First-principles data

Calculations on Al substituting for Ge in Li4GeO4 [Cmcm] (1 in 4) with revTPSS yield a total magnetization of the cell of 1 μ_B and a highest spin magnetic moment among all atomic sites of 0.206 μ_B.
With PBE, we obtain for a sheet of Sn2Ge2Se3S5 (remark: doubtful: it includes the strain energy of another functional's geometry) an E_mix (reference: SnGeSe4 and SnGeS4 sheets of the same type) of -0.653 meV per atom.
Calculations on Al4GaP4As(11-20) [R3m] (5.8 Å film) with LDA yield a valence band maximum below the vacuum level of 5.68 eV.
Calculations on a (0001) film of In (about 8 Å thick, with Ge for the outermost In) with PBEsol yield a mean NN distance of 3.015 Å, a thickness between the outermost atoms of 4.672 Å and a distance from a substituent to the closest unsubstituted atom of the slab of 3.015 Å.
With rev-vdW-DF2, we obtain for MoReS3Te [P3m1] a density of states N(E) averaged over approximately E_F ± 0.4 eV of 0.319 states/eV per atom.
With LDA, we obtain for a (100) slab of cassiterite (tin dioxide) (9.5 Å film) (remark: doubtful: it includes the strain energy of another functional's geometry) a surface energy of 1.57 J m⁻².
Calculations on Pb7La3(010) [Cmmm] (13.0 Å film) with PBEsol yield a work function of 3.32 eV.
With PBE, we obtain for sodium yttrium fluoride(11-20) [R-3m] (7.7 Å film) (remark: doubtful: it includes the strain energy of another functional's geometry) a surface energy of 0.42 J m⁻².
Calculations on 6H-zinc sulfide(10-10) (11.1 Å film) with LDA yield a conduction band minimum below the vacuum level of 4.62 eV. Measurements on ZnS (cubic, F-43m) find an electron affinity of 3.9 eV (298 K).
With PBEsol, we obtain for Hf2Ti4SiGeO16 [I222] a mixing enthalpy with respect to C222 HfTi2GeO8 and C222 HfTi2SiO8 of -0.290 meV per atom.
With PBE, we obtain for Cs2H4AsPO8 [Pm] an electron effective mass of 0.64 m_e.
Calculations on the (11-20) surface of delafossite CuYO2 [R-3m] (3.5 Å film) with PBE yield a conduction band minimum below the vacuum level of 2.43 eV.
Calculations on the (11-20) surface of In5P2As3 [R3m] (8.5 Å film) with MACE-MPA-0+D3(BJ) (machine-learned potential) yield a surface energy of 0.68 J m⁻².
Calculations on arsenic substituting for oxygen (As(O)) in SiGeN2O [P2_1] (16.7% As) with HSE06@PBE yield a calculated maximum gap around the Fermi energy of 2.011 eV, a calculated HOMO-LUMO gap of 1.969 eV, a total magnetization of the cell of 1 μ_B and a highest spin magnetic moment among all atomic sites of 0.308 μ_B.
Calculations on orthorhombic InS [Pnnm] with PBEsol yield an average volume per atom of 23.0 Å^3/atom. Measurements on it find a volume of 23.29 Å³/atom (diffraction).
Calculations on GaIn4As2Sb3(11-20) [R3m] (4.4 Å film) with PBEsol yield a valence band maximum below the vacuum level of 4.93 eV.
With PBE, we obtain for SiGe [Iba2] an average volume per atom of 20.0 Å^3/atom.
With PBE, we obtain for the (110) surface of Pt2Mo-type VNi2 [Immm] (10.2 Å film) a calculated bandgap energy of 0.00 eV.
With PBEsol, we obtain for ordered Sc0.5Ga0.5N(001) [Fd-3m] (4.4 Å film) a surface energy of 1.02 J m⁻².
Calculations on PbSiS3 [R3c] with PET-MAD-S 1.6 (machine-learned potential) yield a G_VRH of 5.88 GPa, an E_Hill of 16.24 GPa, a C11 of 49.00 GPa, a C12 of 21.06 GPa, a C13 of 15.63 GPa and a C33 of 22.45 GPa.
With PBEsol, we obtain for SnSiO4 [P2] a lattice parameter a of 5.739 Å, a lattice parameter b of 5.274 Å and a lattice constant c of 8.401 Å.
Calculations on Sc2BaB2O7 [R32] with PBEsol yield an electron effective mass of 0.63 m_e.
Calculations on a (0001) slab of Ga2InAu2 (about 13 Å thick (on the ordered crystal's own axes), with Ge for the outermost Ga) with PBEsol yield a calculated bandgap energy of 0.00 eV.
Calculations on NbTiSr2O6 [P4/mmm] with PBEsol+U yield a density of states N(E) averaged over approximately E_F ± 0.4 eV of 0.197 states/eV per atom.
With PBEsol, we obtain for the (0001) surface of corundum-type In2O3 [R-3c] (4.8 Å film) a surface energy of 1.25 J m⁻².
With LDA, we obtain for Co6TiSi6 [P6/mmm] a density of states N(E) averaged over approximately E_F ± 0.4 eV of 0.663 states/eV per atom.
With PBE0@PBE, we obtain for yttrium oxide(010) [Pccn] (12.1 Å film) a valence band maximum below the vacuum level of 5.75 eV.
With PBE, we obtain for ordered In0.5Al1.5O3 [R3] a G_VRH of 108.9 GPa, an E_Hill of 276.6 GPa, a C11 of 385.5 GPa and a C12 of 150.6 GPa.
Calculations on AuHO2 [Pmn2_1] with r²SCAN (remark: doubtful: it includes the strain energy of another functional's geometry) yield a ΔE_f of -0.29 eV atom⁻¹.
With MEAM (force field), we obtain for cubic aluminum nitride(110) [F-43m] (13.8 Å film) a surface energy of 1.80 J m⁻².
Calculations on cesium triiodide(001) [Pnma] (15.7 Å film) with PBE yield a mean NN distance of 3.191 Å, a slab thickness between the outermost nuclei of 15.53 Å and a minimum interatomic distance of 2.852 Å.
With PBEsol, we obtain for Cd substituting for Fe in LiNbO3-type InFeO3 [R3c] (25% Cd) (remark: not the ground state) a density of states N(E) averaged over approximately E_F ± 0.4 eV of 0.344 states/eV per atom, a spin polarisation of the electronic states near the Fermi level of -70.85 %, a total magnetization of the cell of 12 μ_B and a highest spin magnetic moment among all atomic sites of 3.946 μ_B.